First-principles data

DD-r²SCANH gives H₃BOF₄ [P-1] (at a pressure of 1.5 GPa) a theoretical band gap of 14.82 eV.

HSE06 hybrid DFT predicts that InAl₂SbAs₂ [P3m1] has a theoretical band gap of 1.03 eV.

PBEsol0 gives Na₄AgCl₅ [R-3m] a theoretical band gap of 5.18 eV.

revTPSS predicts that PdCu3 [Pmm2] has a theoretical band gap of 0.00 eV. When PdCu3 (Fm-3m) is measured, the band gap is 0 eV (a metal, no gap).

DFT-LDA gives MgSc₂SiO₆ [R-3] a theoretical band gap of 4.53 eV.

r²SCANh predicts that HgZnSSe [R3m] has a theoretical band gap of 0.68 eV.

HSE06 hybrid DFT gives MnP-type NiSi [Pnma] (+2% uniaxial strain along [100], other dimensions held) a theoretical band gap of 0.00 eV. When unstrained NiSi (Pnma) is measured, the band gap is 0 eV (metallic, no gap).

vdW-DF-cx predicts that HRhS₂ [Pmn2₁] (biaxially strained by -1% in the (010) plane) has a theoretical band gap of 0.34 eV.

DD-RSH-CAM gives MgZnSe₂ [P-4m2] a theoretical band gap of 3.43 eV.

DFT-LDA predicts that molybdenum triselenide [P2₁/c] has a theoretical band gap of 0.00 eV.

HSE06 hybrid DFT predicts that Ti₂Sn₂O₇ [C2/m] has a theoretical band gap of 1.50 eV.

WC predicts that CaTlSbBr₂Cl₄ [C2] (+3% uniaxial deformation along [001]) has a theoretical band gap of 2.87 eV.

MS2 predicts that In3Al3As4Sb2 [Cm] has a theoretical band gap of 0.33 eV.

HSE06 hybrid DFT gives FeSi-type RuSi [P213] (-3% uniaxial strain along [001]) a theoretical band gap of 0.58 eV. As measured, unstrained RuSi (P213) has a band gap of 0.26 eV (electrical transport).

HSE06 hybrid DFT predicts that wurtzite boron nitride has a theoretical band gap of 6.52 eV. As measured, BN (hexagonal (h-BN), P63/mmc) has a band gap of 5.8 eV (reflection).

DD-RSH-CAM predicts that Mg₂SiGeP₃Bi [P1] has a theoretical band gap of 1.43 eV.

HSE06 hybrid DFT predicts that 9R-barium ruthenate has a theoretical band gap of 0.00 eV.

r²SCANh gives BaGaAlSe₄ [P4/nbm] (biaxially strained by +1.5% in the (001) plane) a theoretical band gap of 3.01 eV.

WC predicts that Ba2LuO3Cl [P4/nmm] has a theoretical band gap of 3.43 eV.

HSE06 hybrid DFT predicts that Cs2Be2Br5Cl [Cm] has a theoretical band gap of 5.81 eV.

HSE06 hybrid DFT predicts that Th₄N₄ClF₃ [Cm] has a theoretical band gap of 3.27 eV.

HSE06 hybrid DFT predicts that Ga₂Al₃N₅ [R3m] (at a pressure of 4 GPa) has a theoretical band gap of 4.31 eV. Measurements on Al0.6Ga0.4N (alloy, wurtzite, P63mc) find a band gap of 4.72 eV (film, 295 K, optical transmission).

optB88-vdW gives RbAlSi [P-6m2] (at the lattice parameters of CsAlSi) a theoretical band gap of 0.28 eV.

HSE06+D3(BJ) gives 1T-PtSe2 [P-3m1] (+1.5% uniaxial strain along [11-20], other dimensions held) (remark: doubtful: it relaxed to a cell whose proportions differ from the given one's by over 8%) a theoretical band gap of 0.00 eV. In experiments on PtSe2 (1T, P-3m1), the band gap is 0.62 eV (film, bilayer, scanning tunneling spectroscopy).